First-principles data

When GdAl2 in Fd-3m is calculated with rev-vdW-DF2, the formation energy is -0.55 eV atom⁻¹.
We ran mBJ on Li2SiO3 in Cmc21 (on the r2SCAN structure) and found that its calculated bandgap is 7.84 eV.
As measured, GaF3 (R-3c) has a formation enthalpy of -1174.9 kJ/mol (298 K). We ran revPBE on α-GaF3 and found that its formation energy is -2.47 eV atom⁻¹.
We ran r2SCAN+D3 on Pb3Bi2S6 in Cmcm, No. 63 and found that its formation energy is -0.57 eV atom⁻¹.
We ran BLYP on anatase TiO2 in I41/amd (remark: the highest of several in any direction) and found that its LO(Γ) frequency is 796 cm⁻¹.
When spinel ZnCo2O4 is calculated with hybrid DFT (HSE06) (remark: the highest of several), the LO(Γ) frequency is 748 cm⁻¹.
In experiments on ScCl3 (R-3), a = 6.384, c = 17.78 Å (BiI3 type). We ran vdW-DF2 on ScCl3 in R-3, No. 148 and found that its unit-cell parameter a is 6.509 Å and its cell parameter along the c axis is 17.910 Å.
As measured, Hf5Sn3 (P63/mcm) has a volume of 22.19 Å³/atom (diffraction). When Hf5Sn3 in P63/mcm, No. 193 is calculated with HSE06+D3, the average volume per atom is 20.9 Å^3/atom.